Calculated properties

molybdenum diselenide (MoSe$_{2}$) (P$\bar{6}$m2, #187), at 4 gigapascals by HSE06+D3 -> volume 19.2 Å³/atom
ordered Fe$_{2}$Si$_{1.5}$Ge$_{1.5}$ (C222, #21), +0.75% uniaxial strain parallel to [001] by r²SCAN -> volume 12.6 Å³/atom
InZnVF$_{6}$ (P312, #149), ferromagnetic order by GGA-PBEsol -> volume 15.9 Å³/atom
CsRb3P2Br10 (Pmm2), at 1.5 GPa by r2SCAN+D3(BJ) -> volume 32.4 Å³/atom
Li$_{2}$GaMnSe$_{4}$ (P2/m, #10) by r²SCAN -> volume 19.1 Å³/atom
C$_{16}$H$_{24}$Cl$_{2}$N$_{2}$O$_{4}$ (P$\bar{1}$, #2), (001) in-plane biaxial strain of +2% by rVV10 -> volume 8.7 Å³/atom [experiment: unstrained C16H24Cl2N2O4 (P-1): volume 8.71 Å³/atom (100 K, diffraction)]
Zr$_{4}$GaSiC$_{2}$ (P$\bar{6}$m2, #187) by r²SCAN -> volume 16.6 Å³/atom
Sn$_{4}$Zn$_{4}$Se$_{7}$Te (P3m1, #156) by PET-OMat-S (machine-learned potential) -> volume 31.0 Å³/atom
Sn3HfO8 (C222) by HSE -> volume 13.7 Å³/atom
Sr$_{10}$N$_{4}$SeS$_{3}$ (P1, #1), (010) in-plane biaxial strain of -3% by GGA-PBEsol -> volume 23.6 Å³/atom
Mo$_{4}$Al (I4/m, #87) by MS1 -> volume 15.4 Å³/atom
ZrNi$_{2}$Si$_{2}$ (I4/mmm, #139), (001) in-plane biaxial strain of +1% by HSE -> volume 13.6 Å³/atom [experiment: unstrained ZrNi2Si2 (I4/mmm): volume 13.61 Å³/atom (diffraction)]